Simulation summary

Crystal; Symmetry; Case; Theory; Result; observed
ThCuPO; P4/nmm; -; r2SCAN+rVV10; ΔH_f -2.21 eV/atom; -
V2RuGe; F-43m; -; r2SCAN meta-GGA; "shear modulus μ 95 GPa; E 248 GPa"; -
SrNb8O14; Pbam; P at an interstitial site; the study of a defect (r2SCAN, against HSE06's band edges); "energy of formation of the defect with the Fermi energy at the gap centre, in the growth limit that favours it 4.45 eV; energy to form the interstitial from its elemental reservoir at a mid-gap Fermi level 3.24 eV"; -
PtCd2In(10-12) surface; P6_3/mmc; -; RPBE; WF 3.94 eV; -
HfOsSi; Ima2; (101) surface; r2SCAN meta-GGA; surface energy 2.28 J m-2; -
UH3CPO5; P-1; -; r2SCAN+rVV10; net spin moment 0.00 Bohr magnetons per atom; -
Ca2RhZn3(11-20) surface; R-3m; -; r2SCAN meta-GGA; WF 3.23 eV; -
TaW; Cmmm; -; revTPSS; average volume per atom 16.5 Å³/atom; -
MgGeSb2; I-42d; Li on Mg's site; the study of a defect (r2SCAN+rVV10, against HSE06's band edges); energy of formation of the defect with the Fermi energy at the gap centre, in the growth limit that favours it 0.51 eV; -
YBiSe3; Pnma; -; HSE06+D3; "calculated E_g^dir 1.71 eV; calculated band gap with SOC 1.22 eV; mass density 6.45 g cm⁻³; energy relative to competing phases 48 meV/atom"; -
PtC2O4N3H8Cl2; P-1; -; r2SCAN+rVV10; average volume per atom 10.3 Å³/atom; -
Pd3Te4(0001) surface; R-3m; -; vdW-DF-cx; surface energy 0.41 J m-2; -
LiCa2Si3; Pnnm; -; r2SCAN meta-GGA; average volume per atom 21.5 Å³/atom; volume 21.59 Å³/atom (diffraction)
BaSn2P2; R-3m; -; r2SCAN+rVV10; average volume per atom 31.9 Å³/atom; -
PbSBr; C2/m; -; r2SCAN+rVV10; net spin moment 0.00 Bohr magnetons per atom; -
antiperovskite Fe3RhN; Pm-3m; -; r2SCAN meta-GGA; "mass density 8.38 g cm⁻³; energy relative to competing phases 44 meV/atom; cohesion energy 4.97 eV/atom; density of states at the Fermi energy 0.62 per eV per atom"; -
Rb2Ca2Si2O7; P-31m; -; r2SCAN+rVV10; "mass density 3.90 g cm⁻³; energy relative to competing phases 5 meV/atom; cohesion energy 5.73 eV/atom"; -
Y4Si3; I-43d; H at an interstitial site; r2SCAN meta-GGA; "E_bind (single H interstitial) 0.01 eV; ΔV on adding one H atom 2.9 Å3; change in the cell's net magnetic moment due to a single hydrogen interstitial 0.00 Bohr magnetons"; -
monoclinic wolframite scandium orthoniobate; -; -; r2SCAN meta-GGA; "mass density 4.80 g cm⁻³; energy relative to competing phases -54 meV/atom; cohesion energy 7.00 eV/atom"; -
BaAg2O2; I4_1/amd; -; an optimally tuned hybrid (PBE-based); "tuned SR EXX fraction 18.7 %; Wannier function spread (tuning orbital) 1.42 Å²"; -
HfRh3B(100) surface; Pm-3m; -; DFT (PBEsol); surface energy 2.41 J m-2; -
Sc3Se(010) surface; Cmcm; -; BEEF-vdW, on RPBE's structures; O adsorption energy (BEEF-vdW) -4.15 eV; -
ZrSn15S32(11-20) surface; R-3m; -; r2SCAN meta-GGA; surface energy 0.42 J m-2; -
In2(CN2)3; R-3c; gap: G0W0; the Bethe-Salpeter equation (on r2SCAN's bands, from G0W0's gap); calculated lowest dipole-allowed excitonic transition energy (using the G_0W_0 gap) 3.68 eV; -